Compound; Symmetry; System; experiment; Method; Remark; Result
cubic disilver sulfide (Ag2S); Pn-3m, no. 224; -; Ag2S (P21/c): band gap 1.0 eV (300 K); DFT-PBEsol; -; calculated minimum direct band gap 1.658 eV
4H-SiC; P63mc; +2.4% biaxial strain in the (0001) plane; unstrained SiC (24-layer polytype, R3m): volume 10.37 Å³/atom (diffraction); DFT-PBE; -; volume 11.0 Å3/atom
rock-salt lanthanum monoselenide; -; -; -; DFT-PBE; without LO-TO splitting; highest-frequency Γ mode without LO–TO splitting 177 cm-1
monoclinic elemental bismuth (Bi); C2/m, no. 12; -; -; DFT (LDA); doubtful: it includes the strain energy of another functional's geometry; energy relative to the Pm-3m phase -5.38 meV atom⁻¹
monoclinic NiPtTi2Si4; Pm, no. 6; +1% biaxial strain in the (001) plane; -; DFT (LDA); -; "unit-cell parameter a 5.356 Å; b-axis lattice constant 3.655 Å; lattice parameter c 5.845 Å; crystal density 6.702 g cm⁻³; mean NN distance 2.381 Å; smallest first-neighbour distance of nickel 2.265 Å"
orthorhombic Al2FeLa3O9; Cmmm, no. 65; +1.5% biaxial strain in the (001) plane; -; DFT-PBEsol; doubtful; "D(E) averaged from about 0.4 eV below to about 0.4 eV above EF 0.182 states/eV per atom; largest on-site spin moment 3.301 Bohr magnetons; E_strained − E_unstrained 12.04 meV atom⁻¹"
rhombohedral SnZnCdGeO6; R3, no. 146; -; -; HSE06@PBE; -; calculated minimum direct band gap 3.332 eV
rhombohedral PbCdSeTe; R3m, no. 160; -; -; DFT-PBE; -; "crystal density 7.462 g cm⁻³; mean NN distance 3.008 Å; unit-cell parameter a 4.364 Å; lattice parameter c 21.30 Å; average of the 6 shortest interatomic distances from the Pb site 3.179 Å"
orthorhombic MnCrO4; Cmmm, no. 65; at 5 GPa; -; DFT-PBEsol; -; "first-shell O bond distance (max.) 1.872 Å; ΔV/V0 -1.900 %"
VOCl; Pmmn; -; -; r2SCAN+D3(BJ); doubtful; lowest q = 0 optical phonon frequency ν_opt (minus sign if imaginary) -703.8 cm-1
cubic HfNF; F-43m, no. 216; -; -; PBE+U; -; electron band mass 1.17 m_0
rhombohedral SnPbTi2O6; R-3, no. 148; -; -; SevenNet-l3i5 (machine-learned potential); -; volume 15.8 Å3/atom